Calculated properties

With PBEsol, we obtain for SrLu2HfO6 [R-3, rhombohedral] a CBM effective mass of 0.43 m_e.
Calculations on Rb3NaAu2Bi2 [Pm, monoclinic] with r2SCANh yield a calculated band-gap energy of 1.29 eV.
Calculations on Sr4MgZnSb4 [Cm] (+1.5% biaxial strain in the (001) plane) with PBEsol yield a CBM effective mass of 0.29 m_e.
With rVV10, we obtain for C25H23NO [C2, monoclinic] a mean atomic volume of 9.1 Å³ per atom. Measurements on C25H23NO (C2) find a volume of 9.46 Å³/atom (150 K, diffraction).
With rev-vdW-DF2, we obtain for HfZr3S6Se2 [P3m1, trigonal] a strong-absorption onset (α = 10 μm⁻¹) of 1.394 eV, a reflectivity at 589 nm of 40.19 %, a n at 589 nm of 3.942, an extinction coefficient κ (λ = 589 nm) of 1.393, a n at 193 nm of 1.846 and an extinction coefficient κ (λ = 193 nm) of 2.077.
With PBEsol, we obtain for Co2PdFe4 [I4mm, tetragonal] (-1.6% biaxial strain in the (110) plane) an average DOS within approximately ±0.2 eV of the Fermi level of 0.771 states/eV per atom, a spin polarization near EF of -17.74 %, a maximum local spin moment of 2.733 μB, a strain energy of 7.128 meV per atom and a ⟨σ∥⟩ (tension positive) of -6.256 GPa.
With HSE06+D3, we obtain for LiH3O2 [C2/m, monoclinic] (-0.75% biaxial strain in the (001) plane) a calculated Eg (direct) of 7.075 eV, a hole conductivity effective mass (directional harmonic mean) of 3.173 m_e, a strain energy of 0.241 meV per atom and a ⟨σ∥⟩ (tension positive) of -0.475 GPa.
With PET-OMat-S (machine-learned potential), we obtain for Nb4W5Co [P4/mmm, tetragonal] a mean atomic volume of 16.4 Å³ per atom.
With SCAN, we obtain for VIr4Ge3 [I4/mmm, tetragonal] a ΔHf of -0.19 eV per atom.
Calculations on HfCr4Ga3 [P4/mmm, tetragonal] with r²SCAN yield an average DOS within approximately ±0.2 eV of the Fermi level of 0.481 states/eV per atom, a spin polarization near EF of -38.86 %, an isotropic shear modulus μ (Hill approximation) of 69.05 GPa, an aggregate Young's modulus Y (VRH) of 169.1 GPa, a c11 of 150.5 GPa and a c12 of 78.54 GPa.
Calculations on Mg3ZnV2O8 [R-3m, rhombohedral] (+2.4% uniaxial strain along [0001]) with PBEsol yield a maximum local spin moment of 0.966 μB, a strain energy of 3.790 meV per atom and a uniaxial stress σ (positive in tension) of 5.176 GPa.
With LDA, we obtain for CrPt4Ni3 [I4/mmm, tetragonal] (-2.4% uniaxial strain along [001]) (remark: doubtful) a MAE (positive for easy axis) of -0.149 meV per atom, a MAE density (easy axis if positive) of -1.904 MJ/m³, a local orbital moment on the most magnetic species of 0.054 μB, a strain energy of 4.414 meV per atom and a uniaxial stress σ (positive in tension) of -4.821 GPa.